DFT results

Crystal  Symmetry  Case  Theory  Result  experiment
Cd6S5Se  R3m  -  mBJ  calculated lowest direct bandgap 2.165 eV  -
C2H6Cd  P21/c  0.5 GPa  M08-SO  calculated lowest direct bandgap 6.825 eV  -
Sn2MgO3  Pmn21  -  WC  calculated lowest direct bandgap 1.455 eV  -
ZrO2  P3121  -  AM05+U  calculated lowest direct bandgap 4.901 eV  ZrO2 (monoclinic, P21/c): smallest direct gap = 5.3 eV (electron energy loss spectroscopy)
Rb3ClBr2  P-3m1  -  GW (G0W0@HSE06)  calculated lowest direct bandgap 7.459 eV  -
AuAlSiSe4  I-4  -  LDA  calculated lowest direct bandgap 1.467 eV  -
KScHfTiO6  F-43m  -  HSE  calculated lowest direct bandgap 2.403 eV; hole effective mass mh* harmonically averaged over directions 1.014 m_e  -
ordered In0.5Al0.5As  P3m1  biaxially strained by -1% in the (11-20) plane  evGW0@r2SCAN  calculated lowest direct bandgap 1.638 eV  -